{"compound": "hexagonal Ti3B2Si", "space_group": "P63/mmc, #194", "method": "PET-MAD-S 1.6 (machine-learned potential)", "B_0 [GPa]": 149}
{"compound": "zinc-blende InBi", "method": "PBE", "B_0 [GPa]": 30}
{"compound": "cubic ZrCo2Sn", "space_group": "Fm-3m, #225", "system": "lattice parameters set to TiCo2Sn values", "method": "r2SCAN", "B_0 [GPa]": 249}
{"compound": "B2 MgAg", "method": "PBEsol", "B_0 [GPa]": 73, "lab value": "bulk modulus 65.5 GPa (beta', single crystal, 300 K, from single-crystal elastic constants)"}
{"compound": "L12 Pd3Pt", "method": "PBE", "B_0 [GPa]": 190}
{"compound": "alpha-Zr", "space_group": "P63/mmc", "method": "MEAM (force field)", "B_0 [GPa]": 97, "lab value": "bulk modulus 89.2 GPa"}
{"compound": "trigonal PbSi3C2Ge2", "space_group": "P3m1, #156", "method": "GFN1-xTB (tight binding)", "B_0 [GPa]": 90}
{"compound": "Ba2TiMoO6", "space_group": "Fm-3m", "method": "CHGNet 0.3.0 (machine-learned potential)", "B_0 [GPa]": 138}
{"compound": "orthorhombic In2GaAlAs4", "space_group": "Pmm2, #25", "system": "lattice parameters set to In2GaAlSb4 values", "method": "PBE", "B_0 [GPa]": 15}
{"compound": "wurtzite InN", "space_group": "P63mc", "method": "PBE", "B_0 [GPa]": 121, "lab value": "bulk modulus 140 GPa (wurtzite, 300 K, adiabatic, derived from measured elastic constants)"}
{"compound": "cubic Laves phase YAl2", "method": "r2SCAN", "B_0 [GPa]": 86, "lab value": "bulk modulus 80 GPa"}
{"compound": "rock-salt NiO", "method": "PBEsol", "remark": "not the ground state", "B_0 [GPa]": 188, "lab value": "bulk modulus 199 GPa (powder, high-pressure X-ray diffraction)"}